Q: What does r²SCAN+rVV10 give for Ga3O4F (P-3)?
A: The volume is 10.1 Å³ per atom.

Task: estimate the r2SCAN meta-GGA result for ordered TaIrGe0.5Si0.5 (P-4m2).
Answer: volume 17.6 Å³ per atom

Q: What does r²SCAN+U give for BaSr2Fe2O6 (I4/mmm)?
A: The volume is 14.6 Å³ per atom.

Q: What does r2SCAN meta-GGA give for Pd30Zn4As (C2/m)?
A: The volume is 14.8 Å³ per atom.

Q: What does rev-vdW-DF2 give for Pt4Br7F9 (P1)?
A: The volume is 20.0 Å³ per atom.

Task: estimate the r2SCAN meta-GGA result for dipotassium trimolybdate (Pnma).
Answer: volume 15.0 Å³ per atom
Experiment gives K2Mo3O10 (C2/c) a volume of 16.02 Å³/atom (diffraction).

Q: What does r2SCAN meta-GGA give for Ta2NiRhBe2 (Cmcm)?
A: The volume is 12.6 Å³ per atom.

Task: estimate the r²SCAN+rVV10 result for disodium diselenide (P63/mmc).
Answer: volume 24.6 Å³ per atom

Task: estimate the r2SCAN meta-GGA result for Cu2NiO4 (C2/m).
Answer: volume 10.2 Å³ per atom

Task: estimate the r2SCAN meta-GGA result for NaSr2(SO4)(SeO4)(OH) (P3121).
Answer: volume 13.5 Å³ per atom

Task: estimate the r2SCAN meta-GGA result for barium dicarbide (P42/mnm).
Answer: volume 24.8 Å³ per atom

Task: estimate the HSEsol result for PrAg16Ga8Al7Se32 (P1).
Answer: volume 24.4 Å³ per atom

Task: estimate the r²SCAN+rVV10 result for MgIn2S4 (Pnma).
Answer: volume 22.2 Å³ per atom
When MgIn2S4 (Fd-3m) is measured, the volume is 21.80 Å³/atom (diffraction).

Task: estimate the HSE06+D3 result for LiCd2AlTe4 (Pmn21).
Answer: volume 30.7 Å³ per atom

Q: What does r2SCAN meta-GGA give for Sr3SbO (Pm-3m)?
A: The volume is 26.5 Å³ per atom.

Q: What does r2SCAN meta-GGA give for Ba3MgO4 (R-3c)?
A: The volume is 18.9 Å³ per atom.